DFT results

crystal, space group, case, theory, remark, result, experiment
Y₂ScAlN₄, P2/m, -, r2SCAN, -, volume 12.3 Å³ per atom, -
w-BN, P63mc, -, PBE, -, "lowest q = 0 optical phonon frequency ν_opt (minus sign if imaginary) 471.7 cm-1; orientationally averaged electronic relative permittivity ε_r,∞ 4.623", "BN (zincblende, F-43m): electronic permittivity 4.5"
Cr₃Ag₄CdO₈, R3̄m, -, PBE+U, -, volume 12.2 Å³ per atom, -
Co2Pt2SiGe, P-6m2, -, MACE-MPA-0 (machine-learned potential), -, ΔE_f -0.25 eV/atom, -
InGaAl₂P₃As, Amm2, Amm2 order with 50% unlike pairs, GFN1-xTB (tight binding), -, energy relative to the Pmm2 ordering 16.15 meV per atom, -
Ge₂NCl, Pmn2₁, -, rev-vdW-DF2, -, directionally averaged hole effective mass (harmonic mean) 0.773 mₑ, -
GeSi₃, R3m, -, PET-OMAD-S (machine-learned potential), -, volume 20.6 Å³ per atom, -
GaTaO4, I41/amd, on the lattice of AlTaO4, PBEsol, without LO-TO splitting, maximum zone-center phonon frequency (no LO-TO splitting) 987 cm-1, -
YNi2Ge2, I4/mmm, -, PET-OMat-S (machine-learned potential), -, lowest q = 0 optical phonon frequency ν_opt (minus sign if imaginary) 76.78 cm-1, -
MnP-type nickel monosilicide, Pnma, -, LDA, -, volume 11.5 Å³ per atom, volume 12.15 Å³/atom (diffraction)
Zn₂GeSiN₄, Pc, +2% uniaxial strain along [001], PBEsol, -, distance from germanium to the furthest atom in its first coordination sphere 1.867 Å; strain averaged over the two transverse directions -0.477 %, -
NiAs-type scandium monotelluride, P6₃/mmc, +2% biaxial strain in the (0001) plane, SCAN, -, N(E) within ~0.2 eV of E_F 0.670 states/eV per atom, -
Mo12Pt2AgAl, P2/m, -, EAM (force field), without LO-TO splitting, maximum zone-center phonon frequency (no LO-TO splitting) 332 cm-1, -
GaAlNAs, P3m1, -1% biaxial strain in the (0001) plane, SevenNet-l3i5 (machine-learned potential), -, volume 16.7 Å³ per atom, -
lanthanum tantalate, P4̄m2, at 4 GPa, PBEsol, -, unit-cell edge length a 3.583 Å; length of lattice vector c 5.622 Å; ρ 8.829 g/cm³; average nearest-neighbor distance 2.154 Å; average La-site bond length (4 nearest neighbors) 2.280 Å, -
Sn₃ZnO₄, Pmm2, +3% biaxial strain in the (001) plane, PBE+D3(BJ), -, distance from oxygen to the furthest atom in its first coordination sphere 2.296 Å, -